Simulation summary

1. anti-CdI2-type ditantalum carbide, external pressure of 3 GPa: GGA-PBEsol phonon contribution to the basal-plane electrical resistivity at 300 K 15.31 micro-ohm cm, e-ph resistivity at 300 K (I ∥ c) 12.48 micro-ohm cm, λep 0.177, mean free path of electrons at 300 K 18.34 nm; vs measured: Ta2C (P-3m1) at ambient pressure: resistivity = 49 μΩ cm (293 K)
2. hcp osmium, +1.6% biaxial strain parallel to (0001), zero out-of-plane strain: GGA-PBEsol phonon contribution to the basal-plane electrical resistivity at 300 K 9.922 micro-ohm cm, e-ph resistivity at 300 K (I ∥ c) 6.058 micro-ohm cm, λep 0.452, mean free path of electrons at 300 K 7.552 nm; vs measured: unstrained Os (P63/mmc): resistivity = 8.1 μΩ cm (polycrystal, 273 K, handbook value), electron–phonon coupling constant = 0.4; unstrained Os (hcp, P63/mmc): resistivity = 9.09 μΩ cm (295 K)
3. hexagonal vanadium diboride: r²SCAN phonon contribution to the basal-plane electrical resistivity at 300 K 9.300 micro-ohm cm, e-ph resistivity at 300 K (I ∥ c) 6.515 micro-ohm cm, λep 0.319, mean free path of electrons at 300 K 9.434 nm; vs measured: resistivity = 16 μΩ cm, resistivity = 13 μΩ cm
4. ZrHfC (R3m): r²SCAN phonon contribution to the basal-plane electrical resistivity at 300 K 25.39 micro-ohm cm, e-ph resistivity at 300 K (I ∥ c) 47.26 micro-ohm cm, λep 0.543, mean free path of electrons at 300 K 5.309 nm
5. face-centered cubic metallic silver, -3% isotropic strain within the (001) plane: r²SCAN phonon contribution to the basal-plane electrical resistivity at 300 K 1.671 micro-ohm cm, e-ph resistivity at 300 K (I ∥ c) 1.731 micro-ohm cm, λep 0.136, mean free path of electrons at 300 K 51.57 nm; vs measured: unstrained Ag (Fm-3m): resistivity = 1.59 μΩ cm (bulk), resistivity = 1.59 μΩ cm (DC), electron–phonon coupling constant = 0.1 (point-contact (transport-like) lambda, free-electron model, point-contact spectroscopy)
6. TiTaC2 (P4/mmm, No. 123), in the unit cell of ZrTaC2: r²SCAN phonon contribution to the basal-plane electrical resistivity at 300 K 35.96 micro-ohm cm, e-ph resistivity at 300 K (I ∥ c) 30.96 micro-ohm cm, λep 0.850, mean free path of electrons at 300 K 3.092 nm
7. NiAs-type nickel monoantimonide: GGA-PBEsol phonon contribution to the basal-plane electrical resistivity at 300 K 8.170 micro-ohm cm, e-ph resistivity at 300 K (I ∥ c) 10.64 micro-ohm cm, λep 0.291, mean free path of electrons at 300 K 11.90 nm
8. W (Im-3m), +2% biaxial strain in the (111) plane, other dimensions held: r²SCAN phonon contribution to the basal-plane electrical resistivity at 300 K 6.183 micro-ohm cm, e-ph resistivity at 300 K (I ∥ c) 5.920 micro-ohm cm, λep 0.271, mean free path of electrons at 300 K 17.37 nm; vs measured: unstrained W (Im-3m): electron–phonon coupling constant = 0.26 (femtosecond pump-probe reflectivity); unstrained W (bcc, Im-3m): resistivity = 5.6 μΩ cm (298 K); unstrained W (body-centered cubic, Im-3m): resistivity = 5.5 μΩ cm